DFT results

compound	space group	system	functional	remark	result	measured
Mg1 P2 S6 Zr1	-	ultrathin sheet	PBE	-	calculated bandgap 0.00 eV	-
Ga1 H4 Li4	No. 87	-	PET-OMat-S (machine-learned potential)	-	volume per atom 9.8 A^3/atom	-
KGeI3 (potassium germanium triiodide)	No. 160	-	r2SCAN	-	conduction-band effective mass 0.36 m₀	-
Ag	Im-3m	-	PBE	-	N(E) within ~0.2 eV of E_F 0.289 states/eV per atom; Fermi-surface average of v_F 13.62 10⁵ m/s	-
NiPS3	C2/m	+1% biaxial strain in the (001) plane	LDA	-	calculated direct gap E_g,dir 0.522 eV	unstrained NiPS3 (C2/m): band gap = 1.6 eV
Al3 C3 Lu1	No. 194	-	PET-MAD-S 1.6 (machine-learned potential)	-	G_VRH 139.9 GPa; Hill-averaged Young's modulus 320.0 GPa; single-crystal elastic constant C11 338.3 GPa; single-crystal elastic constant C12 67.53 GPa; single-crystal elastic constant C13 59.61 GPa; single-crystal elastic constant C33 301.1 GPa	-
MnBr2	-	sheet, on the lattice of MnCl2	r2SCAN	-	electron affinity χ 3.96 eV	-
Al1 In2 P3	No. 156	-	r²SCAN+rVV10	-	volume per atom 23.7 A^3/atom	-
CrGeTe3	-	sheet, on the lattice of CrSiTe3	LDA	-	VBM depth below vacuum 5.03 eV	-
Cd3 Mg2 O8 Sn3	No. 5	-	SevenNet-0+D3(BJ) (machine-learned potential)	doubtful: it relaxed to a cell whose proportions differ from the given one's by over 8%	formation energy per atom -1.48 eV/atom	-
Ge1 Ni4 O7	No. 173	-	PBE+U	-	highest spin moment of any atom 1.770 μB	-
NiSi	Pmmn	-	PBE	-	volume per atom 11.7 A^3/atom	NiSi (Pnma): volume = 12.09 Å³/atom (diffraction)
Cr3Ge	Cmmm	-	PBEsol	-	volume per atom 12.0 A^3/atom	-
Cd3HgTe4	Pm	-	PBE+D4	-	calculated direct gap E_g,dir 0.348 eV	Cd0.75Hg0.25Te (alloy, F-43m): optical gap = 1.03 eV (film, electrodeposited, annealed at 300 C, optical absorption)
S1 Te5 Zn6	No. 8	+2% biaxial strain in the (010) plane, other dimensions held	PET-MAD-S 1.6+D3(BJ) (machine-learned potential)	-	strain energy 8.198 meV atom⁻¹; average in-plane normal stress (+ tensile, − compressive) 2.345 GPa	-
Nb2 Re2 Se7 Te1	No. 6	+3% biaxial strain in the (001) plane	PBE+D3(BJ)	-	longest center-to-vertex distance in the Se coordination polyhedron 2.649 Å; ε_⊥ (normal to the (001) plane) -1.561 %	-
SbGaSeTe2	R3m	-	r²SCAN+D4	-	N(E) within ~0.2 eV of E_F 0.134 states/eV per atom	-
Ge2 O8 Si1 Zr1	No. 5	C2 order with 50% unlike pairs	HSE06	-	calculated bandgap 5.91 eV	-
cubic AlLaO3	No. 221	-	PBEsol	-	volume per atom 10.7 A^3/atom	volume = 11.11 Å³/atom (diffraction)
Cu2 P2 Zr1	No. 164	+1.6% biaxial strain in the (0001) plane	PBEsol	-	ε_⊥ (normal to the (0001) plane) -1.196 %	-
Ge2 Hf1 O8 Zr1	No. 82	-	PBEsol	-	length of lattice vector a 4.860 Å; lattice constant c 10.50 Å; density ρ 7.269 g cm⁻³; average nearest-neighbor distance 1.839 Å; minimum first-shell distance around Hf 2.125 Å; longest center-to-vertex distance in the Hf coordination polyhedron 2.246 Å	-
Hf1 O6 Pb2 Zr1	No. 225	-	PBE	-	calculated bandgap 2.37 eV	-
galena (PbS)	Fm-3m	-	MS2	without LO-TO splitting	highest Γ-point phonon frequency 78 cm^-1	highest zone-centre phonon = 65.04 cm⁻¹ (300 K, zone-centre TO phonon)
ordered AlP0.25As0.75	No. 38	+5.4% shear strain between [001] and [010]	HSE06@PBE	-	calculated bandgap 1.65 eV	-